First-principles data

r²SCAN run on Y2AgIn2 (space group Pmc21) finished: density = 6.76 g/cm^3, energy above the convex hull of competing phases = 47 meV per atom, cohesion energy = 3.69 eV atom⁻¹, D(EF) = 0.55 per eV per atom
r²SCAN run on MgAl3GeN5 (space group P21, No. 4) finished: volume = 10.9 Å3/atom
PET-MAD, harmonic, on a structure that the potential relaxed and DFT didn't run on Te2S (space group Pmc21, No. 26) finished: MLIP-predicted lowest ω_opt(Γ) (< 0 if imaginary) = 30 1/cm, highest Γ-point phonon frequency without LO-TO splitting (machine-learning potential) = 283 1/cm, lowest vibrational wavenumber among modes that double the unit cell (machine-learned force field, negative when imaginary) = 23 1/cm, imaginary soft-mode frequency from an ML potential (most negative value, 0 if none) = 0 1/cm, highest phonon frequency from a machine-learned interatomic potential = 293 1/cm, mean phonon frequency ⟨ω⟩ (MLIP) = 122 1/cm
r2SCAN+rVV10 run on LaCu3O2(CO3) (space group P3m1, No. 156) finished: enthalpy of formation = -1.55 eV atom⁻¹
r²SCAN run on TiNbN2 (space group P63/mmc, No. 194) finished: volume = 10.1 Å3/atom
PET-MAD, harmonic, on a structure that the potential relaxed and DFT didn't run on NbPt3Si (space group P4/nmm) finished: MLIP-predicted lowest ω_opt(Γ) (< 0 if imaginary) = 66 1/cm, highest Γ-point phonon frequency without LO-TO splitting (machine-learning potential) = 388 1/cm, lowest vibrational wavenumber among modes that double the unit cell (machine-learned force field, negative when imaginary) = 35 1/cm, imaginary soft-mode frequency from an ML potential (most negative value, 0 if none) = 0 1/cm, highest phonon frequency from a machine-learned interatomic potential = 390 1/cm, mean phonon frequency ⟨ω⟩ (MLIP) = 170 1/cm
PBEsol run on LuFeC (space group P42/mmc, No. 131) finished: shear modulus of elasticity = 69 GPa, modulus of elasticity = 179 GPa
PBEsol+DMFT at 600 K, paramagnetic run on CrNb6O4 (space group I4mm), double counting: following, bands: pbesol, kelvin: 600 finished: paramagnetic DMFT band gap = 0.0 eV, correlation-induced mass enhancement calculated with DMFT = 1.22, electronic specific heat coefficient γ per formula unit from dynamical mean-field theory = 14.5 mJ/(mol K²), long-time μ_loc (DMFT) = 0.52 μ_B, equal-time local moment from DMFT = 2.11 μ_B
r2SCAN+rVV10 run on CrHfTiO7 (space group P-3, No. 147) finished: volume = 12.7 Å3/atom
r2SCAN+rVV10 run on CdGaBiSe (space group P63mc) finished: shear modulus of elasticity = 20 GPa, modulus of elasticity = 53 GPa
DD-r2SCANH with spin-orbit coupling run on NaTlBr4 (space group P21/c, No. 14) finished: DD-r2SCANH minimum direct gap minus fundamental gap = 0.00 eV
r2SCAN+U run on Mg15Mo4O21 (space group C2/m, No. 12) finished: shear modulus of elasticity = 115 GPa, modulus of elasticity = 279 GPa
r²SCAN run on PbAlF7 (space group Imma, No. 74) finished: volume = 15.1 Å3/atom
r²SCAN run on Nb3Mo2C (space group P21/m, No. 11), no spin finished: volume = 15.4 Å3/atom
r²SCAN run on Zr4IrSi4 (space group C2/m, No. 12) finished: volume = 17.1 Å3/atom
r²SCAN run on Sr2YSnN3 (space group P21/m, No. 11) finished: enthalpy of formation = -0.97 eV atom⁻¹
HSE06 run on Cs2Sn2Se3 (space group P213, No. 198) finished: computed band gap Eg = 2.28 eV
r2SCAN+U run on CrRuTcO6 (space group R3) finished: incompressibility = 162 GPa
r2SCAN+rVV10 run on Zr2WO7 (space group P21/c, No. 14) finished: net magnetization = 0.00 Bohr magnetons per atom
r2SCAN+rVV10 run on YMoSe3 (space group P4/mmm, No. 123) finished: volume = 22.3 Å3/atom
PBEsol+DMFT at 600 K, paramagnetic run on B1 MnO, double counting: following, kelvin: 600 finished: paramagnetic DMFT band gap = 2.9 eV, largest PM-state long-lived site magnetic moment along one axis calculated with DMFT = 4.80 μ_B, maximum DMFT instantaneous local moment √⟨m_z²⟩ = 4.85 μ_B; vs expt.: MnO (Fm-3m): band gap = 3.7 eV
r²SCAN run on (010) La2MoO6 surface (space group Ccce, No. 68) finished: γ_surf = 0.69 J/m2
r²SCAN run on Mn2PtO6 (space group P42/mnm), (110) surface finished: ionisation energy = 7.03 eV
r2SCAN+U run on BaSrTiF6 (space group C2/m, No. 12) finished: volume = 15.6 Å3/atom
r²SCAN run on Ti6Ge5 (space group Ibam, No. 72) finished: enthalpy of formation = -0.71 eV atom⁻¹; vs expt.: formation enthalpy = -771.1 kJ/mol (powder, 298 K, Knudsen effusion mass spectrometry)
r2SCAN+U run on CrMo2O6 (space group P21/c, No. 14) finished: enthalpy of formation = -2.08 eV atom⁻¹
r2SCAN+rVV10 run on In3NbS6 (space group Cm, No. 8) finished: net magnetization = 0.00 Bohr magnetons per atom
r²SCAN run on GeBr2 (space group Fd-3m, No. 227) finished: net magnetization = 0.00 Bohr magnetons per atom
r2SCAN+rVV10 run on MnNb3Se8 (space group P-3m1, No. 164) finished: volume = 22.4 Å3/atom
r²SCAN run on K2Ba2GaGe2 (space group Pmmn, No. 59) finished: net magnetization = 0.00 Bohr magnetons per atom
r2SCAN+U run on Li3MgNi3RuO8 (space group Cmm2, No. 35) finished: volume = 9.0 Å3/atom
r²SCAN run on lacunar spinel GaNb4S8 finished: net magnetization = 0.00 Bohr magnetons per atom